- KVF3 in Pm-3m: DFT-PBE largest atomic moment 2.20 μB, magnetisation 0.00 T, lead of parallel spins over the best other order -57 meV per magnetic atom
- GeLaSc in I4/mmm, no. 139: DFT (r2SCAN) largest atomic moment 0.26 μB, size of the spin polarisation at Fermi level 61 %
- GdSiZn in P-6m2, no. 187: DFT (r2SCAN) largest atomic moment 7.18 μB, magnetisation 1.43 T, size of the spin polarisation at Fermi level 16 %, lead of parallel spins over the best other order 5 meV per magnetic atom
- Co<sub>2</sub>MnNaO<sub>6</sub> in P1, no. 1: r2SCAN+U largest atomic moment 2.63 μB, magnetisation 0.20 T, lead of parallel spins over the best other order -6 meV per magnetic atom
- C<sub>2</sub>MnN<sub>2</sub>Pt in R-3m, no. 166: DFT-PBEsol largest atomic moment 3.60 μB, magnetisation 0.00 T, size of the spin polarisation at Fermi level 0.0 %, lead of parallel spins over the best other order -97 meV per magnetic atom
- Cl<sub>6</sub>MoNb in C2, no. 5: r2SCAN+U largest atomic moment 2.08 μB, magnetisation 0.06 T
- Cu2MnSnSe4 in I-4: r2SCAN+rVV10 largest atomic moment 4.22 μB, magnetisation 0.00 T, lead of parallel spins over the best other order -11 meV per magnetic atom
- Co<sub>2</sub>GaRh<sub>4</sub>Zn in R-3m, no. 166: DFT (r2SCAN) largest atomic moment 2.30 μB, magnetisation 0.76 T, size of the spin polarisation at Fermi level 86 %, lead of parallel spins over the best other order 23 meV per magnetic atom
- LaMn3Ni2 in P6/mmm: DFT (r2SCAN) largest atomic moment 3.81 μB, magnetisation 0.44 T, size of the spin polarisation at Fermi level 20 %, lead of parallel spins over the best other order -32 meV per magnetic atom
- GdH<sub>4</sub>Y<sub>2</sub> in R-3m, no. 166: DFT (r2SCAN) largest atomic moment 7.08 μB, magnetisation 0.90 T, size of the spin polarisation at Fermi level 23 %, lead of parallel spins over the best other order 2 meV per magnetic atom
- MnNiSb<sub>2</sub> in P-3m1, no. 164: DFT (r2SCAN) largest atomic moment 3.85 μB, magnetisation 0.00 T, size of the spin polarisation at Fermi level 0.0 %, lead of parallel spins over the best other order -38.5 meV per magnetic atom
- U2In3Sn3 in Pmmm: DFT (r2SCAN) largest atomic moment 2.52 μB, magnetisation 0.00 T, size of the spin polarisation at Fermi level 0.0 %, lead of parallel spins over the best other order -50 meV per magnetic atom
- IrNiO<sub>5</sub>Sr<sub>2</sub> in P4/mmm, no. 123: DFT (r2SCAN) largest atomic moment 1.28 μB, magnetisation 0.30 T, size of the spin polarisation at Fermi level 96 %, lead of parallel spins over the best other order 19 meV per magnetic atom
- K<sub>2</sub>NaO<sub>6</sub>Os in Fm-3m, no. 225: DFT-PBE largest atomic moment 0.16 μB, magnetisation 0.08 T, size of the spin polarisation at Fermi level 100 %, lead of parallel spins over the best other order 9 meV per magnetic atom
- HKO<sub>6</sub>Os<sub>2</sub> in Cc, no. 9: r2SCAN+rVV10 largest atomic moment 0.93 μB, magnetisation 0.00 T
- Mg<sub>4</sub>MnO<sub>5</sub> in C2/m, no. 12: r2SCAN+U largest atomic moment 4.21 μB, magnetisation 0.00 T, lead of parallel spins over the best other order -25 meV per magnetic atom
- EuO in Fm-3m, no. 225: hybrid DFT (HSE06) largest atomic moment 6.78 μB, magnetisation 2.43 T, lead of parallel spins over the best other order 13 meV per magnetic atom; vs measured: ordered moment = 6.9 μB (rock salt, for Eu), saturation magnetisation = 2.413 T (NaCl type)
- Co<sub>2</sub>Mg<sub>4</sub>O<sub>8</sub>Si in I4/mmm, no. 139: r2SCAN+U largest atomic moment 2.56 μB, magnetisation 0.00 T, lead of parallel spins over the best other order -84.3 meV per magnetic atom
- orthorhombic BiCrO<sub>3</sub>: r2SCAN+U largest atomic moment 2.43 μB, magnetisation 0.00 T, lead of parallel spins over the best other order -11 meV per magnetic atom; vs measured: BiCrO3 (C2/c): saturation moment per atom = 0.01 μB (in a saturating field, approximate weak net moment of antiferromagnet, below 120 K); BiCrO3 (C2/c): ordered moment = 2.55 μB (for Cr, by neutron diffraction)
- YFe4B4 in P42/n: DFT-PBE largest atomic moment 0.21 μB, magnetisation 0.10 T, size of the spin polarisation at Fermi level 67 %, lead of parallel spins over the best other order 1 meV per magnetic atom
- Ag<sub>5</sub>O<sub>6</sub>Pb<sub>2</sub> in Cm, no. 8: DFT (r2SCAN) (remark: the magnetic order is undecided) largest atomic moment 0.38 μB, magnetisation 0.00 T, size of the spin polarisation at Fermi level 0.0 %, lead of parallel spins over the best other order -2.7 meV per magnetic atom
- Cl<sub>2</sub>NiO<sub>2</sub>Sr<sub>2</sub> in I4/mmm, no. 139: DFT-PBE largest atomic moment 0.74 μB, magnetisation 0.08 T, size of the spin polarisation at Fermi level 61 %, lead of parallel spins over the best other order 0.0 meV per magnetic atom
- CaO<sub>5</sub>RuSi in C2/c, no. 15: DFT (r2SCAN) largest atomic moment 0.85 μB, magnetisation 0.00 T, lead of parallel spins over the best other order -135.2 meV per magnetic atom
- EuNi2Ru2B4 in P-4: DFT-PBE largest atomic moment 6.54 μB, magnetisation 0.73 T, size of the spin polarisation at Fermi level 45 %, lead of parallel spins over the best other order 0.0 meV per magnetic atom
- CoH<sub>6</sub>MoO<sub>6</sub> in P2<sub>1</sub>, no. 4: r2SCAN+U+rVV10 (remark: the magnetic order is undecided) largest atomic moment 2.62 μB, magnetisation 0.11 T, lead of parallel spins over the best other order -31 meV per magnetic atom
- Al<sub>4</sub>CePt<sub>4</sub> in P6<sub>3</sub>/mmc, no. 194: DFT (r2SCAN) (remark: the magnetic order is undecided) largest atomic moment 0.66 μB, magnetisation 0.00 T, size of the spin polarisation at Fermi level 0.0 %, lead of parallel spins over the best other order -1 meV per magnetic atom
- O<sub>5</sub>V<sub>4</sub> in I4/m, no. 87: DFT (r2SCAN) largest atomic moment 1.69 μB, magnetisation 0.00 T, lead of parallel spins over the best other order -282 meV per magnetic atom
- LiVF3 in P-31c: r2SCAN+rVV10 largest atomic moment 2.19 μB, magnetisation 0.00 T, lead of parallel spins over the best other order -164 meV per magnetic atom
- HfV<sub>2</sub> in I4<sub>1</sub>/amd, no. 141: DFT (r2SCAN) largest atomic moment 1.07 μB, magnetisation 0.00 T, size of the spin polarisation at Fermi level 0.0 %, lead of parallel spins over the best other order -21 meV per magnetic atom
- CuMnNaSe<sub>2</sub> in P2<sub>1</sub>/m, no. 11: DFT-PBE largest atomic moment 3.80 μB, magnetisation 0.00 T, lead of parallel spins over the best other order -303 meV per magnetic atom
- CaLa<sub>2</sub>Ru<sub>2</sub> in P-6m2, no. 187: DFT-PBE largest atomic moment 0.10 μB, magnetisation 0.06 T, size of the spin polarisation at Fermi level 7 %, lead of parallel spins over the best other order 2 meV per magnetic atom
- Br<sub>4</sub>MnRb<sub>2</sub> in P4/mmm, no. 123: r2SCAN+U largest atomic moment 4.48 μB, magnetisation 0.00 T, lead of parallel spins over the best other order -3 meV per magnetic atom